[r2SCAN meta-GGA] Cu1 In2 Sr1 [Cmcm, No. 63] (remark: metallic, and in good metals electrons carry most of the heat): Pugh's ratio B/G = 1.74, speed of sound (longitudinal) = 3.56 km s⁻¹, shear sound velocity = 2.03 km s⁻¹, mean acoustic wave velocity = 2.26 km s⁻¹, Debye temperature TD = 231 K, glass limit of κ_lat = 0.50 W/m-K
[r2SCAN + SOC] Cu1 La1 Te2 [P-421m, No. 113]: electronic band gap at the r2SCAN+SOC level = 1.18 eV
[r2SCAN meta-GGA] In1 Mg1 Pd1 Zn1 [Pmmm, No. 47]: mean net atomic charge of Mg from Bader analysis = 1.59 e, mean net atomic charge of Pd from Bader analysis = -1.14 e, mean net atomic charge of Zn from Bader analysis = -0.40 e, mean net atomic charge of In from Bader analysis = -0.05 e
[r2SCAN meta-GGA] Hf2VFe3 [R-3m]: modulus of rigidity (G) = 82.3 GPa, Young modulus = 205 GPa, Poisson's ratio (μ) = 0.25, mass per unit volume = 10.7 g/cm3, incompressibility K = 134 GPa, universal anisotropy factor AU = 0.18
[r2SCAN+rVV10] C14H14FNO2 [P-1, No. 2]: EFG tensor eigenvalue Vzz for N = -6.63 ×10²¹ V/m², EFG asymmetry parameter η at the N site = 0.33, size of the N NMR quadrupolar coupling CQ = 3.28 MHz, highest-frequency N NQR line = 2.73 MHz, EFG tensor eigenvalue Vzz for F = 27.7 ×10²¹ V/m², EFG asymmetry parameter η at the F site = 0.17
[r2SCAN+U] vanadium(IV) oxide(M): DOS effective mass md* of the conduction band = 1.8 m_e, Nc at 300 K = 6.1e+19 cm^-3, energy offset of the next same-spin conduction band = 0.00 eV, spin splitting between the conduction band edges = 0.92 eV, mh* = 3.1 m_e, hole density-of-states effective mass = 2.7 m_e
[r2SCAN+rVV10] I6 In1 Tc1 [C2/m, No. 12]: E_above_hull = 49 meV atom⁻¹, energy of cohesion = 2.61 eV per atom, mass per unit volume = 5.25 g/cm3, formation energy with SOC = -0.347 eV per atom
[r2SCAN meta-GGA] Cd5 O6 Zn1 [C2/m, No. 12]: DOS effective mass md* of the conduction band = 0.15 m_e, Nc at 300 K = 1.5e+18 cm^-3, energy separation between the two lowest conduction bands = 4.77 eV, mh* = 1.1 m_e, hole density-of-states effective mass = 5.9 m_e, Nv at 300 K = 3.6e+20 cm^-3
[r2SCAN meta-GGA] TaV5C3 [C2/m]: heat of formation = -0.48 eV per atom
[r2SCAN meta-GGA] Al1 O8 Rb1 Se2 [P-3, No. 147]: volume = 14.9 Å³/atom
[r2SCAN+U] calcium ferrite (CaFe2O4): K0 = 179 GPa; vs experimental value: bulk modulus 159 GPa (single crystal, single-crystal X-ray diffraction under pressure)
[r2SCAN meta-GGA] As4 Ni1 Pd3 Ti3 [Pm, No. 6]: volume = 16.1 Å³/atom
[r2SCAN meta-GGA] Ce2 N4 W1 [I4/mmm, No. 139]: elastic constant C11 = 406 GPa, elastic constant C12 = 92.9 GPa, elastic constant C13 = 117 GPa, elastic constant C33 = 361 GPa, elastic constant C44 = 99.0 GPa, elastic constant C66 = 80.1 GPa
[r2SCAN meta-GGA] Ba1 Ga1 Ge1 In2 [Imm2, No. 44]: closest In–Ge contact distance = 2.71 Å, closest Ga–Ge contact distance = 2.83 Å, closest Ba–Ga contact distance = 3.51 Å
[r2SCAN meta-GGA] B2 Gd1 Na3 O6 [P21/c, No. 14]: O 2p PDOS per atom integrated over occupied states = 5.0, band center ε_2p − E_VBM of occupied O states = -2.38 eV
[r2SCAN meta-GGA] Ti5Ni6Zn [Immm]: plasma frequency ωp = 3.16 eV, √⟨v_F²⟩ = 2.36 ×10⁵ m/s, product of resistivity and mean free path = 12.9 ×10⁻¹⁶ Ω m², smallest intraband plasma frequency = 2.72 eV, maximum plasma energy ħω_p = 3.49 eV, product of bulk resistivity and mean free path (ρ0λ) along the optimal axis = 11.1 ×10⁻¹⁶ Ω m²
[r2SCAN meta-GGA] PbFCl-type strontium fluoride chloride: me* in the ab plane = 0.47 m_e, electron effective mass me* along the c direction = 0.89 m_e
[r2SCAN meta-GGA] C2 Sc1 Te2 Zr3 [P3m1, No. 156]: wavelength of the dip in R(λ) = 420 nm, reflectance at the dip minimum = 34 %
[r2SCAN meta-GGA] Ta3Co8Al [P3m1]: mean net atomic charge of Ta from Bader analysis = 0.95 e, mean net atomic charge of Co from Bader analysis = -0.51 e, mean net atomic charge of Al from Bader analysis = 1.23 e
[r2SCAN meta-GGA] Cm5Tc2O12 [C2/m, No. 12]: b-axis electron effective mass = 18 m_e, conduction-band effective mass 6° off the bc-plane normal = 38 m_e
[r2SCAN+U] CeGdAl2O6 [Imm2]: DOS effective mass md* of the conduction band = 35 m_e, Nc at 300 K = 5.1e+21 cm^-3, energy offset of the next same-spin conduction band = 0.00 eV, spin splitting between the conduction band edges = 0.16 eV, hole density-of-states effective mass = 24 m_e, Nv at 300 K = 2.9e+21 cm^-3
[r2SCAN meta-GGA] Ag1 Si1 Sr1 [I-4m2, No. 119]: elastic constant C11 = 78.6 GPa, elastic constant C12 = 28.6 GPa, elastic constant C13 = 47.8 GPa, elastic constant C33 = 86.2 GPa, elastic constant C44 = 17.8 GPa, elastic constant C66 = 26.1 GPa
[r2SCAN meta-GGA] La4 Mg1 Ru1 [F-43m, No. 216]: DOS at the Fermi level = 0.93 per eV per atom
[r2SCAN meta-GGA] In3 Ru1 Sc12 [P4/mmm, No. 123]: computed E_gap = 0.00 eV